Computed values

hexagonal BaGe2Pt3 (P6/mmm, no. 191)
functional: r²SCAN
unit-cell edge length a: 6.025 Å
c-axis length: 3.766 Å
density: 12.17 g cm⁻³
mean nearest-neighbour distance: 2.716 Å

rhombohedral BiCl6InNa2 (R3, no. 146)
functional: MN15-L
remark: doubtful
directionally averaged hole effective mass (harmonic mean): 2.176 m0

Hf2S (P63/mmc), -2.4% biaxial strain in the (10-10) plane
functional: HSE12s+SOC
V/N: 18.8 Å^3/atom

rhombohedral H6IrY (R-3m, no. 166)
functional: LDA
enthalpy of formation: -0.70 eV/atom

Tl2HgSiSe4 (I-42m), +3.6% shear strain between [110] and [001]
functional: SevenNet-0 (machine-learned potential)
remark: without LO-TO splitting
maximum zone-center phonon frequency (no LO-TO splitting): 352 cm⁻¹

B4 OZn, strained +3% in shear between [1-100] and [11-20]
functional: GGA-PBEsol
remark: without LO-TO splitting
maximum zone-center phonon frequency (no LO-TO splitting): 530 cm⁻¹
experiment: unstrained OZn (P63mc): highest zone-centre phonon 551.7 cm⁻¹ (single crystal, 10 K, inelastic neutron scattering)

L12 Pd3Ti, +1.5% (111) biaxial strain
functional: AM05
wavenumber of the lowest-lying optical phonon at the Brillouin zone centre (negative if imaginary): 133.2 cm⁻¹

tetragonal Ag2IrTi (P4/mmm, no. 123)
functional: rMS-RPBEl
density of electronic states g(E) within roughly 0.2 eV on either side of the Fermi level: 0.715 states/eV per atom
average vF: 2.906 10⁵ m/s
degree of spin polarisation around EF: 42.70 %
largest local magnetic moment (spin contribution): 0.621 Bohr magnetons

orthorhombic AsLi4Na2Sb (Pmm2, no. 25)
functional: TASK
directionally averaged hole effective mass (harmonic mean): 0.458 m0

tetragonal O3SrTi
functional: r²SCAN
V/N: 11.9 Å^3/atom
experiment: volume 11.84 Å³/atom (diffraction)

rhombohedral BaO3Sb (R-3, no. 148), ε_biax = -2.25% in the (11-20) plane, all other strains zero
functional: GGA-PBEsol
E_strain: 14.43 meV atom⁻¹
average in-plane stress (tensile positive): -7.271 GPa

RbInBr3 (Imm2)
functional: PBEsol+D3
remark: doubtful
directionally averaged hole effective mass (harmonic mean): 1.555 m0

monoclinic O4TeZn (P2/c, no. 13), 4 GPa
functional: RS-DDH
theoretical band gap: 3.55 eV

ZrNbSe4 (I-4m2), -0.5% uniaxial strain along [001]
functional: PET-OMAD-S (machine-learned potential)
V/N: 22.7 Å^3/atom

tetragonal CuFr5O2Te (P4/mmm, no. 123), ε_biax = -3% in the (110) plane, all other strains zero
functional: r²SCAN+D3(BJ)-ATM
theoretical band gap: 0.61 eV

orthorhombic Al2NbRu3 (Cmmm, no. 65)
functional: PET-OMat-S (machine-learned potential)
wavenumber of the lowest-lying optical phonon at the Brillouin zone centre (negative if imaginary): 132.2 cm⁻¹

tetragonal AgBaNaSe4Sn (I-4, no. 82)
functional: HISS
theoretical Eg (direct): 2.626 eV
directionally averaged hole effective mass (harmonic mean): 0.759 m0

triclinic Cl4SW (P-1, no. 2)
functional: r²SCAN+D3(BJ)
theoretical band gap: 2.03 eV

halite (ClNa)
functional: GGA-PBEsol
density: 2.200 g cm⁻³
mean nearest-neighbour distance: 2.804 Å
unit-cell edge length a: 5.608 Å
mean bond length between the Cl site and its 6 nearest neighbours: 2.804 Å
experiment: density 2.16 g/cm³ (face-centred cubic), a = 5.64 Å

cubic CaIn2O4 (Fd-3m, no. 227)
functional: SevenNet-0 (machine-learned potential)
enthalpy of formation: -2.04 eV/atom

tetragonal AlNi6Zr (P4/mmm, no. 123)
functional: MACE-MPA-0 (machine-learned potential)
remark: without LO-TO splitting
maximum zone-center phonon frequency (no LO-TO splitting): 288 cm⁻¹

In4As2NP (Cm)
functional: GGA-PBEsol
remark: without LO-TO splitting
maximum zone-center phonon frequency (no LO-TO splitting): 452 cm⁻¹

cubic Ba4O12PbZr3 (Im-3m, no. 229), +0.8% strain applied along the [111] axis
functional: SevenNet-l3i5 (machine-learned potential)
E_strain: 0.584 meV atom⁻¹
uniaxial normal stress (compression negative): 1.500 GPa

trigonal AlAs2In5P4 (P3m1, no. 156), +1.6% (0001) biaxial strain
functional: GFN1-xTB (tight binding)
V/N: 26.4 Å^3/atom

B2NP (Pmn21), +5.4% shear strain between [100] and [010]
functional: GFN1-xTB (tight binding)
theoretical band gap: 1.60 eV

tetragonal CoRh2Ta (P4/mmm, no. 123)
functional: GGA-PBEsol
enthalpy of formation: -0.48 eV/atom

monoclinic BS3Y (C2/m, no. 12), +2.25% (001) biaxial strain
functional: HSE
V/N: 18.5 Å^3/atom

hexagonal GeO2
functional: r²SCAN
enthalpy of formation: -1.76 eV/atom
experiment: formation enthalpy -1.904 eV/atom (hexagonal, 298 K)

orthorhombic AlCu3Zn2 (Cmmm, no. 65)
functional: SG4
enthalpy of formation: -0.16 eV/atom

Rb3CdH5 (I4/mcm), on the lattice of Cs3CdH5
functional: HSE
theoretical band gap: 4.21 eV

tetragonal LaMgPd2Zn (I-4m2, no. 119)
functional: GGA-PBEsol
density of electronic states g(E) within roughly 0.2 eV on either side of the Fermi level: 0.487 states/eV per atom
direction-averaged Drude plasma frequency: 4.725 eV
ab-plane unscreened plasma frequency: 4.830 eV
c-axis Drude plasma frequency: 4.507 eV
directionally averaged resistivity–mean free path product: 14.14 10⁻¹⁶ Ω m²
(ρλ)_ab: 13.76 10⁻¹⁶ Ω m²

rhombohedral CSn9 (R3m, no. 160)
functional: HISS
density of electronic states g(E) within roughly 0.2 eV on either side of the Fermi level: 0.095 states/eV per atom